Simulation summary

| Formula | Space group | Theory | Volume [Å³ per atom] | lab value |
|---|---|---|---|---|
| NaLiTa2O6 | R3 | r2SCAN+D3(BJ) | 11.8 | - |
| cadmium monoantimonide | Pbca, orthorhombic | DFT (PBEsol) | 28.4 | volume 28.46 Å³/atom (diffraction) |
| In2Sc3GaN6 | Cm | DFT (PBEsol) | 14.1 | - |
| SnSi5C6 | Pm, monoclinic | DFT (PBE) | 11.4 | - |